DFT results

rhombohedral AgAlSSe in No. 160, +1.5% equibiaxial strain in (0001) by revPBE+D3(BJ) => volume 22.9 Å³ per atom
rhombohedral thallium bismuth sulfide (TlBiS2) in No. 166 by DFT-PBEsol => volume 26.1 Å³ per atom [observed: volume = 26.59 Å³/atom (295 K, diffraction)]
tetragonal barium rhodium phosphide (BaRh2P2) in No. 139 by DFT-PBEsol => volume 19.3 Å³ per atom
tetragonal AuIn3As2Se2 in No. 115 by PET-OMAD-S (machine-learned potential) => volume 27.7 Å³ per atom